Simulation summary

WC run on B4NPAs2 [P-4m2] finished: volume = 11.2 Å³ per atom
HSE06 run on Cd2Al3 [P-3m1] finished: volume = 21.8 Å³ per atom
r²SCAN run on ordered TaPtSi0.5Ge0.5 [Pm] finished: volume = 15.8 Å³ per atom
PBEsol run on Mo3W3Si2 [R32], +2% biaxial strain in the (0001) plane finished: volume = 14.9 Å³ per atom
HSE06 run on A15 V3Sn finished: volume = 14.8 Å³ per atom [observed: volume = 14.99 Å³/atom (diffraction)]
r²SCAN run on RhC6N6H3 [P-31m], -2.4% equibiaxial strain in (0001) finished: volume = 13.3 Å³ per atom
PBEsol run on Fe3Ir2PdNi6 [Pmm2], -2.4% biaxial strain in the (001) plane finished: volume = 11.4 Å³ per atom
vdW-DF3-opt2 run on ZrSb2O6F2 [P-3m1] finished: volume = 14.9 Å³ per atom
Buckingham (force field) run on TiO2 [P63/mmc], at 6 GPa finished: volume = 23.9 Å³ per atom [observed: TiO2 (P42/mnm) at ambient pressure: volume = 10.41 Å³/atom (diffraction)]
r²SCAN run on FeZn6 [Fm-3m], ferromagnetically ordered finished: volume = 14.5 Å³ per atom
WC run on Ti3Pb [Pm-3m] finished: volume = 17.9 Å³ per atom
GFN1-xTB (tight binding) run on ordered WS1.5Te0.25Se0.25 [Pm] (remark: doubtful: it relaxed to a cell whose proportions differ from the given one's by over 8%) finished: volume = 17.4 Å³ per atom